DFT results

tetragonal Mn3Ge in I4/mmm, no. 139 by r2SCAN → direction-averaged coefficient of linear thermal expansion (CLTE) at 300 K 22.0 10⁻⁶/K, αL (full QHA, 300 K) 31.0 10⁻⁶/K, thermal expansivity due to electrons 1.1 10⁻⁶/K, Gruneisen constant at 300 K 2.01, thermal pressure coefficient at 300 K 6.1 MPa/K, zero-point lattice expansion ΔV/V 0.87 % of volume
trigonal BiMgIrO6 in P-31c, no. 163 by r2SCAN → one-dimensional r.m.s. amplitude of vibration of bismuth atoms at 0 K 0.030 Å, one-dimensional r.m.s. amplitude of vibration of magnesium atoms at 0 K 0.055 Å, one-dimensional r.m.s. amplitude of vibration of iridium atoms at 0 K 0.026 Å, one-dimensional r.m.s. amplitude of vibration of oxygen atoms at 0 K 0.054 Å
orthorhombic CsSnPS4 in Pnma, no. 62 by HSE06 → ε∞ 5.08, n 2.25, optical anisotropy Δn 0.301, reflectance in the transparent region below the gap 0.148, high-frequency polarizability α∞ 26.0 Å³ per formula unit
orthorhombic Ca2MgMoN4 in Pmn2_1, no. 31, hole carriers by r2SCAN + spin-orbit coupling → S at carrier concentration 1e+18 cm⁻³ and T = 300 K 631 μV/K, S at carrier concentration 1e+19 cm⁻³ and T = 300 K 433 μV/K, S at carrier concentration 1e+20 cm⁻³ and T = 300 K 239 μV/K, S at carrier concentration 1e+21 cm⁻³ and T = 300 K 83 μV/K
stibnite Sb2S3 by r2SCAN+rVV10 → rate of change of the top mode's frequency with pressure -0.8 cm-1/GPa, mode Grüneisen parameter of the highest-frequency phonon -0.06, lowest mode Grüneisen parameter γi, excluding modes below 50 cm-1 -0.4, volumetric elastic modulus 25 GPa [lab value: bulk modulus = 27.2 GPa (300 K, synchrotron powder XRD)]
MgTi2O2(PO4)2 in P21/c, electrons by r2SCAN + spin-orbit coupling (remark: The electrons are so heavy that they may hop rather than move in bands, which the calculation assumes) → S at carrier concentration 1e+18 cm⁻³ and T = 300 K -693 μV/K, S at carrier concentration 1e+19 cm⁻³ and T = 300 K -495 μV/K, S at carrier concentration 1e+20 cm⁻³ and T = 300 K -299 μV/K, S at carrier concentration 1e+21 cm⁻³ and T = 300 K -119 μV/K
tetragonal MgGaAlTe4 in I-4, no. 82, 600 K by r2SCAN+rVV10 → frequency below which phonons contribute 50% of κL 32 cm⁻¹, frequency below which phonons contribute 90% of κL 70 cm⁻¹
orthorhombic BaAg2SnS4 in I222, no. 23 by r2SCAN → fixed-lattice el-ph contribution to dE_g/dT at 300 K -0.31 meV/K, electron-phonon zero-point renormalization of the band gap (fixed lattice) -96 meV, electron-phonon renormalization of the band gap at 300 K (fixed lattice) -154 meV
tetragonal MgGeSb2 in I-42d, no. 122 by HSE06 + spin-orbit coupling → intrinsic σ/τ along the a axis at 600 K 0.00074 ×10¹⁸ per Ω m s, intrinsic σ/τ along the a axis at 900 K 0.029 ×10¹⁸ per Ω m s, undoped electrical conductivity over relaxation time along the c axis at 600 K 0.00084 ×10¹⁸ per Ω m s, undoped electrical conductivity over relaxation time along the c axis at 900 K 0.031 ×10¹⁸ per Ω m s
CaBiO3 in R3 by r2SCAN (remark: signs depend on the cell's orientation) → piezoelectric polarisation per unit strain, e11 -0.32 C/m2, piezoelectric polarisation per unit strain, e14 0.30 C/m2, piezoelectric polarisation per unit strain, e15 0.04 C/m2, piezoelectric polarisation per unit strain, e22 0.53 C/m2, piezoelectric polarisation per unit strain, e31 0.51 C/m2, piezoelectric polarisation per unit strain, e33 0.61 C/m2
hexagonal ZnO in P6_3mc, no. 186 by r2SCAN → rate of change of the top mode's frequency with pressure 4.5 cm-1/GPa, mode Grüneisen parameter of the highest-frequency phonon 1.22, lowest mode Grüneisen parameter γi, excluding modes below 50 cm-1 -1.8, volumetric elastic modulus 150 GPa [lab value: ZnO (hexagonal, P63mc): bulk modulus = 143 GPa (polycrystal, 293 K)]
rhombohedral SrTc2O8 in R-3, no. 148 by r2SCAN (remark: without LO-TO splitting) → maximum zone-center phonon frequency (no LO-TO splitting) 963 cm⁻¹
monoclinic LiMnF4 in P2_1/c, no. 14 by r2SCAN+U → E_form -2.9 eV/atom
double perovskite Ca2FeOsO6 in P2_1/c, no. 14 by r2SCAN+U → minimum Os–O interatomic distance 1.96 Å, minimum Fe–O interatomic distance 2.01 Å, minimum Ca–O interatomic distance 2.31 Å
hexagonal SrAs in P-62m, no. 189, 600 K by r2SCAN+rVV10 → third-order anharmonic force in classically sampled thermal configurations as a percent of the harmonic force 30, percentage contribution of four-phonon processes to the scattering of heat-carrying phonons 12, percentage of lattice thermal conductivity from wave-like tunnelling 11
monoclinic SrFeP2O7 in P2_1/c, no. 14 by HSE06 → ε∞ 2.72, n 1.65, optical anisotropy Δn 0.009, reflectance in the transparent region below the gap 0.060, high-frequency polarizability α∞ 12.3 Å³ per formula unit